Calculated properties

compound	space group	system	functional	remark	computed band gap [eV]	measured
SiGe	P$\bar{3}$m1	(0001) in-plane biaxial strain of -1.2%	HSE06	-	0.75	Si0.5Ge0.5 (alloy, amorphous): optical gap 1.45 eV (film, hydrogenated a-Si,Ge:H, about 50 at.% Ge, glow discharge, Tauc plot)
TaVMoSi6	P2	at 3 GPa	PBEsol+SOC	-	0.00	-
WMoSi$_{4}$	C2/m	+2.25% (001) biaxial strain, out-of-plane dimension fixed	PBEsol	-	0.00	-
Mg$_{5}$S$_{4}$Se	I$\bar{4}$m2	-	HSE06	-	4.03	-
cubic CsMnF3	Pm-3m	-	r²SCAN	not the ground state	3.04	-
KLaTi$_{2}$O$_{6}$	Amm2	at 4 GPa	LDA	-	1.81	-
W$_{2}$SSe$_{3}$	-	ultrathin sheet, +3% in-plane uniaxial strain perpendicular to the shortest lattice vector	r²SCAN	-	1.54	-
beta-GeTe	-	-	HSE06	-	0.29	GeTe (amorphous): optical gap 0.7 eV (298 K, Tauc extrapolation, optical absorption)
Co$_{2}$Ni$_{2}$BiAs$_{3}$	Pmm2	at 20 GPa	WC	-	0.00	-
K$_{3}$MoCl$_{6}$	Fm$\bar{3}$m	-	PBE	-	1.47	-
Ga$_{4}$SeS$_{3}$	Pm	-	HSE06@PBE	-	2.55	-
KNa7B4O10	P1	-	PBE+D3(BJ)	-	3.64	-
ZrWO$_{5}$	I4mm	-	PBE0	-	3.51	-
galena (PbS)	-	-	GW (G0W0@PBE)	-	0.77	band gap 0.42 eV (300 K)
CsCl	Pm$\bar{3}$m	-	LDA	-	4.97	band gap 8.3 eV (CsCl type, mostly low-temperature values)
Al$_{4}$PAs$_{3}$	Amm2	using the Ga$_{4}$PAs$_{3}$ cell parameters	MS2	-	1.70	-
BaTiO$_{3}$	Pm$\bar{3}$m	using the SrTiO$_{3}$ cell parameters	WC	-	1.86	unstrained BaTiO3 (Pm-3m): band gap 3.41 eV (thermal gap from high-temperature equilibrium conductivity (above 600 C), conductivity minimum vs PO2)
MgSnZn2O4	P-42m	-	PBEsol	-	0.69	-
AgIn2Sn2	I4/mmm	-	LDA	-	0.00	-
AlGaB2As4	P-42m	-	LDA	-	0.66	-
In2AsAlN4	I-4	-	LAK	-	0.64	-
cubic double perovskite Ba$_{2}$YNbO$_{6}$	-	-	HSE06@PBE	-	4.91	band gap 3.8 eV (powder, diffuse reflectance)
NiCdGe$_{8}$	C222	-	PBEsol	-	0.00	-
CdHgZn2Se4	P3m1	+2% biaxial strain in the (0001) plane	PBE0	-	1.55	-